Calculated properties

PET-OMAD-S (machine-learned potential) run on SrMg₂N₂ (P3̄m1), +0.8% equibiaxial strain in (0001) finished: volume = 14 Å^3/atom
DFT-PBE run on L11 PtCu (R3̄m) (remark: without LO-TO splitting) finished: highest Γ-point phonon frequency = 242 cm⁻¹
PET-OMAD-S (machine-learned potential) run on cubic BAs (F-43m), at 12 GPa finished: isotropic shear modulus μ (Hill approximation) = 117.6 GPa, E_Hill = 290.3 GPa, stiffness matrix element C11 = 296.8 GPa, stiffness matrix element C12 = 125.2 GPa, stiffness matrix element C44 = 145.2 GPa, Poisson's ratio (Hill) = 0.235 [expt.: BAs (F-43m) at ambient pressure: C11 291 GPa (single crystal, 295 K, picosecond interferometry), C12 76 GPa (single crystal, 295 K, picosecond interferometry); BAs (cubic, F-43m) at ambient pressure: shear modulus 128 GPa, Young's modulus 388 GPa (single crystal), Poisson's ratio 0.22; BAs (zinc blende, F-43m) at ambient pressure: C44 149 GPa (single crystal, 300 K, picosecond ultrasonics with literature bulk modulus)]
PET-OMAD-S (machine-learned potential) run on KSnBi (P6₃mc) finished: isotropic shear modulus μ (Hill approximation) = 11.04 GPa, E_Hill = 27.90 GPa, stiffness matrix element C11 = 36.09 GPa, stiffness matrix element C12 = 15.20 GPa, stiffness matrix element C13 = 11.85 GPa, stiffness matrix element C33 = 28.83 GPa
DFT-PBEsol run on AlB2-type HfB₂ (P6/mmm), at a pressure of 10 GPa finished: lattice constant a = 3.094 Å, c-axis lattice parameter = 3.398 Å, D_calc = 11.80 g/cc, avg. NN distance rNN = 2.013 Å, shortest Hf–X distance (X in the first shell) = 2.465 Å, distance from Hf to its farthest first-shell neighbor = 2.465 Å [expt.: HfB2 (hexagonal, P6/mmm) at ambient pressure: a = 3.141 Å, density 11.2 g/cm³ (theoretical density)]
PBEsol on HSE06 bands+SOC run on B₃As₂Bi (P3m1) finished: directionally averaged electron mobility at 300 K = 564.7 cm² V⁻¹ s⁻¹, basal-plane electron mobility at 300 K = 581.3 cm² V⁻¹ s⁻¹, electron mobility along the c axis at 300 K = 531.7 cm² V⁻¹ s⁻¹, one-third of the trace of the hole mobility tensor at 300 K = 1771 cm² V⁻¹ s⁻¹, in-plane (ab) hole mobility at 300 K = 2352 cm² V⁻¹ s⁻¹, c-axis μp at 300 K = 609.5 cm² V⁻¹ s⁻¹
DFT (r2SCAN) run on YB2 (I4/mmm), on the lattice of YC2 finished: ρ0λ within the basal plane = 15.14 10⁻¹⁶ Ω m², ρλ along the c-axis = 5.210 10⁻¹⁶ Ω m²
DFT (r2SCAN) run on α-Ti (P63/mmc) finished: average DOS within approximately ±0.2 eV of the Fermi level = 0.903 states/eV per atom, mean Fermi velocity ⟨vF⟩ = 3.161 10⁵ m/s
PET-OMat-S (machine-learned potential) run on GaBP₂ (P3m1), +2.4% equibiaxial strain in (0001) finished: mean κ_lat (T = 300 K) = 29.68 W m⁻¹ K⁻¹, κ_lat ⊥ c at 300 K = 29.07 W m⁻¹ K⁻¹, c-axis component of the lattice thermal conductivity tensor at 300 K = 30.89 W m⁻¹ K⁻¹, direction-averaged lattice contribution to the thermal conductivity at 300 K with every element isotopically pure = 31.00 W m⁻¹ K⁻¹
DFT-PBE run on Pd (Fm-3m) finished: volume = 15 Å^3/atom [expt.: volume 14.75 Å³/atom (diffraction)]
DFT (LDA) run on L12 LaSn₃ finished: average DOS within approximately ±0.4 eV of the Fermi level = 0.591 states/eV per atom
MACE-MPA-0 (machine-learned potential) run on HfMoWC2 (R3m) finished: isotropic shear modulus μ (Hill approximation) = 100.3 GPa, E_Hill = 267.5 GPa, stiffness matrix element C11 = 430.9 GPa, stiffness matrix element C12 = 179.4 GPa, stiffness matrix element C13 = 189.7 GPa, stiffness matrix element C33 = 438.8 GPa
DFT-PBEsol run on rock salt PbSe, +0.75% equibiaxial strain in (001) finished: volume = 29 Å^3/atom [expt.: unstrained PbSe (Fm-3m): volume 28.45 Å³/atom (120 K, diffraction)]
hybrid DFT (HSE06) run on brucite (MgH₂O₂) finished: calculated Eg^dir = 6.411 eV
DFT-PBEsol run on AlB2-type NbB2 (P6/mmm) (remark: doubtful) finished: phonon contribution to the basal-plane electrical resistivity at 300 K = 8.622 micro-ohm cm, phonon contribution to the c-axis resistivity at 300 K = 8.452 micro-ohm cm, electron-phonon interaction constant lambda = 0.688 [expt.: resistivity 12 μΩ cm (C32, hexagonal), resistivity 32 μΩ cm (hexagonal), electron–phonon coupling constant 0.36 (polycrystal, by McMillan's formula, McMillan formula from calorimetric Tc and Debye temperature)]
PW91 run on Pt (Fm-3m), -1.6% uniaxial strain along [110] finished: volume = 16 Å^3/atom [expt.: unstrained Pt (Fm-3m): volume 15.08 Å³/atom (diffraction)]
DFT-PBEsol run on defect chalcopyrite HgAl2Se4 (I-4) (remark: without LO-TO splitting) finished: highest Γ-point phonon frequency = 372 cm⁻¹
Vashishta (force field) run on α-cristobalite SiO₂, at a pressure of 6 GPa (remark: doubtful: it relaxed to a cell whose proportions differ from the given one's by over 8%) finished: volume = 11 Å^3/atom [expt.: SiO2 (P41212) at ambient pressure: volume 14.36 Å³/atom (301 K, diffraction)]
MACE-MPA-0 (machine-learned potential) run on InAlP₂ (P3m1), -0.8% equibiaxial strain in (0001) finished: strain-induced change in total energy = 1.647 meV atom⁻¹, half-trace of the in-plane stress tensor (compression negative) = -1.411 GPa
PBE+rVV10L run on hexagonal close-packed Ag, uniaxial [11̄00] strain of +1% finished: average DOS within approximately ±0.2 eV of the Fermi level = 0.288 states/eV per atom, mean Fermi velocity ⟨vF⟩ = 12.94 10⁵ m/s, ħω_p (directional average) = 9.076 eV, directionally averaged resistivity–mean free path product = 8.252 10⁻¹⁶ Ω m² [expt.: unstrained Ag (Fm-3m): plasma energy 9.17 eV (Drude fit to measured dielectric function)]
DFT-PBEsol run on face-centered cubic Ir finished: room-temperature resistivity = 4 micro-ohm cm [expt.: resistivity 5.3 μΩ cm (293 K)]
DFT-PBEsol run on Al₂NP (R3m) finished: B0 = 113 GPa
PBEsol+D3(BJ) run on B1 NaBr, at a pressure of 0.5 GPa finished: volume = 24 Å^3/atom [expt.: NaBr (Fm-3m) at ambient pressure: volume 26.64 Å³/atom (diffraction)]
SevenNet-0 (machine-learned potential) run on ScInAlN₃ (P3m1) finished: stiffness matrix element C44 = 77.45 GPa, Poisson's ratio (Hill) = 0.326, longitudinal sound speed in the polycrystalline material = 6.873 km/s, isotropic aggregate VS = 3.495 km/s, elastic-constant Debye temperature TD = 523.1 K
DFT (r2SCAN) run on B₂NP (P3m1) finished: hole conductivity effective mass (directional harmonic mean) = 0.303 m0
DFT (r2SCAN) run on AlBP₂ (P4̄m2), constrained to the GaBP₂ lattice (remark: doubtful) finished: effective mass of electrons = 0.40 m0
DFT (LDA) run on CsO₃Cl (R3m), constrained to the RbO₃Cl lattice finished: hole conductivity effective mass (directional harmonic mean) = 1.744 m0
DFT (r2SCAN) run on ZrTi3N4 (Cmmm) finished: volume = 10 Å^3/atom
DFT-PBEsol run on zinc blende GaP (F4̄3m) finished: lattice constant a = 5.439 Å, D_calc = 4.157 g/cc, avg. NN distance rNN = 2.355 Å [expt.: a = 5.451 Å (cubic, 300 K), density 4138 kg/m³ (zincblende, 298 K)]
DFT-PBE run on antifluorite Li₂Se, uniaxial [001] strain of -1.6% finished: hole conductivity effective mass (directional harmonic mean) = 0.573 m0, strain-induced change in total energy = 0.884 meV atom⁻¹, uniaxial stress (tension positive) = -0.952 GPa
GLLB-SC run on cristobalite-type BPO₄, +3% equibiaxial strain in (100) finished: hole conductivity effective mass (directional harmonic mean) = 4.286 m0
DFT-PBE run on TiTaRhAl (P4mm) finished: volume = 16 Å^3/atom